Within HSE06, the (11-20) surface of BaSrNCl (space group R3m) (11.8 Å film) is found to have a theoretical band-gap energy of 1.7 eV.

Within PBEsol, LuScCu<sub>2</sub>O<sub>2</sub>SeS (space group No. 44) is found to have a theoretical band-gap energy of 1.3 eV.

The (010) surface of TiW2NbO8 (space group Cmmm) (10.3 Å film) was studied in HSE06, where its theoretical band-gap energy equals 0.0 eV.

Within HSE12s, a (10-10)-oriented surface of CoPt<sub>2</sub>Ni<sub>3</sub> intermetallic (space group No. 164) (slab thickness = 4.6 Å) is found to have a theoretical band-gap energy of 0.0 eV.

A (110)-oriented surface of osmium ruthenium phosphide (OsRuP<sub>4</sub>) (space group No. 10) (slab thickness = 5.0 Å) was studied in HSEsol+SOC, where its theoretical band-gap energy equals 0.6 eV.

beryllium zinc sulfide (BeZnS<sub>2</sub>) (space group No. 33) was studied in HSE06, where its theoretical band-gap energy equals 4.6 eV.

Within r2SCAN, a (11-20)-oriented film of SrAu<sub>2</sub>AgAl<sub>2</sub> intermetallic (~9 Å thick) is found to have a theoretical band-gap energy of 0.0 eV.

Within PBEsol, a (100)-oriented surface of hafnium vanadium phosphide (HfV<sub>2</sub>P) (space group No. 63) (slab thickness = 8.3 Å) is found to have a theoretical band-gap energy of 0.0 eV.

Within HISS, L12 DyAl<sub>3</sub> is found to have a theoretical band-gap energy of 0.0 eV.

As<sub>2</sub>PS<sub>6</sub> (space group No. 162) was studied in PBEsol+D3(BJ), where its theoretical band-gap energy equals 0.0 eV.

Within PBEsol, the (101) surface of Ta2NbO6 (space group P42/mnm) (8.6 Å film) is found to have a theoretical band-gap energy of 0.2 eV.

A (10-11)-oriented surface of lithium zirconium fluoride (Li<sub>2</sub>ZrF<sub>6</sub>) (space group No. 162) (slab thickness = 9.5 Å) was studied in HSE06, where its theoretical band-gap energy equals 8.6 eV.

InGa<sub>3</sub>P<sub>3</sub>As (space group No. 6) was studied in HSE06, where its theoretical band-gap energy equals 1.8 eV.

Within PBEsol, a (110)-oriented surface of MgZr<sub>2</sub>Rh intermetallic (space group No. 99) (slab thickness = 4.6 Å) is found to have a theoretical band-gap energy of 0.0 eV.

Within HSE06, a (11-20)-oriented surface of magnesium bismuth oxide (MgBiO<sub>3</sub>) (space group No. 148) (slab thickness = 11.1 Å) is found to have a theoretical band-gap energy of 2.3 eV.

Within LDA, In5NP2Sb2 (space group Cm) is found to have a theoretical band-gap energy of 0.0 eV.

A sheet of Hf3TiS4Se4 (space group Pm) (2 layers) was studied in HSE06+D3, where its theoretical band-gap energy equals 1.0 eV.

Within HSE06, lanthanum oxide (LaO<sub>2</sub>) (space group No. 2) is found to have a theoretical band-gap energy of 0.0 eV.

Within HSE06, the (100) surface of AgCu2Al2 (space group P4/mbm) (7.1 Å film) is found to have a theoretical band-gap energy of 0.0 eV.

Within r2SCAN, a (0001)-oriented surface of Au (space group No. 166) (slab thickness = 21.4 Å) is found to have a theoretical band-gap energy of 0.0 eV. Experiment gives bulk Au (Fm-3m) a band gap of 0 eV (a metal, no gap).

Within PBEsol, Hf<sub>12</sub>IrPt<sub>3</sub> intermetallic (space group No. 202) is found to have a theoretical band-gap energy of 0.0 eV.

Within PBEsol, a (010)-oriented film of Ga (thickness of about 12 Å, with substitution of the outermost Ga by Al) is found to have a theoretical band-gap energy of 0.0 eV.

A (001)-oriented surface of niobium vanadium carbide (Nb<sub>2</sub>V<sub>2</sub>C<sub>3</sub>) (space group No. 12) (slab thickness = 10.0 Å) was studied in HSE06, where its theoretical band-gap energy equals 0.0 eV.

Within r2SCAN, HfTi<sub>2</sub>Fe<sub>3</sub>Rh<sub>3</sub>Ga<sub>3</sub> (space group No. 44) is found to have a theoretical band-gap energy of 0.0 eV.